Comparing methods with experiment: volume

C10H22I2N10NiS2 (P-1). Calculations give 11 Å³/atom with r2SCAN+rVV10. Measurements give 11.68 Å³/atom (293 K, diffraction).

Zn(NO3)2·2H2O (P21/c). Calculations give 9.23 Å³/atom with r2SCAN+rVV10 and 9.39 Å³/atom with r2SCAN+D4. Experiment gives 9.81 Å³/atom (diffraction).

Nb2Mn9Ge8 (Pnma). Calculations give 14.64 Å³/atom with DFT (r2SCAN). Measurements give 14.49 Å³/atom (diffraction).

C8H5Br3FNO (P-1). Calculations give 13.17 Å³/atom with r2SCAN+rVV10. In the lab it is 14.17 Å³/atom (296 K, diffraction).